Computed values

According to r²SCAN, GeVSe [P4/nmm] (no spin) has a calculated band gap of 0.0 eV. At the r²SCAN level, a (0001)-oriented surface of NaTh$_{3}$As$_{4}$ [R$\bar{3}$m, #166] shows a WF of 2.6 eV. According to rev-vdW-DF2, B$_{2}$SeS [Cm, #8] has a magnetic moment per atom of 0.0 μB per atom. At the r²SCAN level, HgInGaS$_{4}$ [I$\bar{4}$, #82] shows a magnetic moment per atom of 0.0 μB per atom. According to GGA-PBE, the (0001) surface of Lu [P63/mmc] has a WF of 3.4 eV. Experimentally, Lu (hcp, P63/mmc) has a work function of 3.3 eV. According to r²SCAN, KVTeO5 [P21/c] has a calculated band gap of 3.5 eV. At the r²SCAN level, NdAl3C3 [P63/mmc] shows a ρ of 4.71 g/cm³ and a DOS(E$_{F}$) of 0.05 per eV per atom. According to r²SCAN, SmPtAgSn2 [P4/nmm] has a ρ of 10.11 g/cm³, an energy above the convex hull of competing phases of 22 meV atom⁻¹ and a DOS(E$_{F}$) of 0.33 per eV per atom. At the r2SCAN+rVV10 level, a (100)-oriented surface of LaBS$_{3}$ [Pna2$_{1}$, #33] shows an ionization potential (IP) of 5.8 eV. According to r2SCAN+rVV10, TlInCl$_{4}$ [I$\bar{4}$2m, #121] has an average electron effective mass of 2.68 m0. According to QSGW with the vertex, rock-salt calcium oxide has a fundamental gap from vertex-corrected quasiparticle self-consistent GW of 7.31 eV and a minimum vertical gap E$_{g}$,dir at the vertex-corrected QSGW level of 7.74 eV. In the lab, it shows a band gap of 7.0 eV (NaCl type, approximate value) and a smallest direct gap of 6.88 eV (NaCl structure, 2 K, at X). At the r2SCAN+rVV10 level, portlandite calcium hydroxide shows a ρ of 2.34 g/cm³, an energy above the convex hull of competing phases of -40 meV atom⁻¹ and a cohesive energy of 4.57 eV per atom. As measured, it has a density of 2.24 g/cm³ (portlandite) and a cohesive energy of 2097.9 kJ/mol (298.15 K, enthalpy of atomisation at 298 K). According to r2SCAN+rVV10, K$_{3}$CuO$_{2}$ [I4/mmm, #139] has an E$_{f}$ of -1.2 eV per atom. At the r2SCAN+rVV10 level, Pd$_{2}$Ag$_{4}$Au$_{3}$ [Cm, #8] shows an E$_{f}$ of -0.1 eV per atom. At the VASP (LDA) level, the Al recoil in GaP under −1% strain shows a minimum recoil energy for displacement of 9.61 eV, a Frenkel pair energy of 5.03 eV, a barrier to recombination of 0.567 eV and a pair relaxation volume ΔV$_{rel}$ of -5.85 Å³. At the r²SCAN level, BaSnI [R$\bar{3}$m, #166] shows an E$_{f}$ of -1.3 eV per atom. At the the study of a defect (r2SCAN+rVV10, against HSE06's band edges) level, a P dopant on a S site (P$_{S}$) in Zn$_{2}$GeS$_{4}$ [I$\bar{4}$, #82] shows a defect formation energy (DFE) with E$_{F}$ at the center of the band gap, under defect-favoring growth conditions of 1.44 eV. At the r2SCAN+U level, lutetium cobaltite [P2$_{1}$/m, #11] shows an E$_{f}$ of -2.6 eV per atom. According to r2SCAN+rVV10, NiAs-type vanadium monosulfide [P6$_{3}$/mmc, #194] (spin-paired calculation) has a ρ of 5.25 g/cm³, a cohesive energy of 5.06 eV per atom and a DOS(E$_{F}$) of 0.71 per eV per atom. Experimentally, VS (hexagonal, P63/mmc) has a density of 4.89 g/cm³ (theoretical density). At the r²SCAN level, a (21$\bar{3}$0)-oriented surface of AcNiAl [P$\bar{6}$2m, #189] (spin-paired calculation) shows a specific surface energy of 1.0 J/m2. At the r²SCAN level, a (101)-oriented surface of BaAuSn [Pnma, #62] shows a WF of 2.2 eV. At the r2SCAN+rVV10, against HSE06's band edges level, a H interstitial (H$_{i}$) in KLuSnO$_{4}$ [Pnma, #62] shows a ΔE$_{form}$(H_i, q = +1, E$_{F}$ = E$_{VBM}$) for a H$_{2}$ gas reservoir of -1.76 eV. At the r2SCAN+rVV10 level, cadmium iodate [Aea2, #41] shows an E$_{f}$ of -0.6 eV per atom. At the PET-MAD (on structures that it relaxed, not DFT) level, a (10$\bar{1}$1)-oriented surface of ScNi$_{3}$Ru$_{3}$P$_{4}$ [P$\bar{6}$m2, #187] shows an energy barrier for dissociating gaseous CO on the surface from a machine learning force field (MLFF), with structures optimised by the same model of 0.00 eV and a MLIP activation barrier E$_{a}$ for dissociation of adsorbed CO at MLIP-optimized geometries of 1.55 eV. At the r2SCAN+rVV10 level, Th(NH$_{2}$)N [P2$_{1}$/c, #14] shows a ρ of 7.86 g/cm³ and a cohesive energy of 5.25 eV per atom. In experiments on Th(NH2)N (R-3m), the density is 7.01 g/cm³ (powder, X-ray density). At the r2SCAN+rVV10 level, silver aluminum selenide [P3m1, #156] shows a volume per atom of 21 Å³/atom. In the lab, AgAlSe2 (I-42d) shows a volume of 23.83 Å³/atom (diffraction). At the GGA-PBE level, a (210)-oriented surface of nickel beryllide [Pm$\bar{3}$m, #221] (spin-paired calculation) shows a specific surface energy of 2.5 J/m2. At the VASP (PBEsol with hybrid band edges) level, Zn-doped CuGaSe$_{2}$ (10^16 cm⁻³) grown at 810 °C with an anion share of 1 and a Cu share of 1 shows a log10 of the p-type carrier density in 1/cm³ of 18.28, a compensating charge density (log10 of the value in cm⁻³) of 20.3 and a thermodynamic supersaturation of -1.28 eV. At the vdW-DF3-opt2 level, SnSb$_{2}$Te$_{4}$ [R$\bar{3}$m, #166] shows a magnetic moment per atom of 0.0 μB per atom. At the HSE level, CuBS2 [I-42d] shows a calculated E$_{g}$ (direct) of 2.76 eV. Experiment gives CuBS2 (I-42d) a band gap of 3.61 eV (powder, UV-Vis diffuse reflectance). According to r²SCAN, MoB$_{2}$P$_{4}$ [R3m, #160] has a G of 130 GPa and a modulus of elasticity of 308 GPa. According to r2SCAN, with faces that a learned potential relaxed and DFT didn't, LaGaSb2 [C2221] has a 5 nm particle formation energy from slabs optimized with a machine learning potential rather than DFT of -0.624 eV per atom.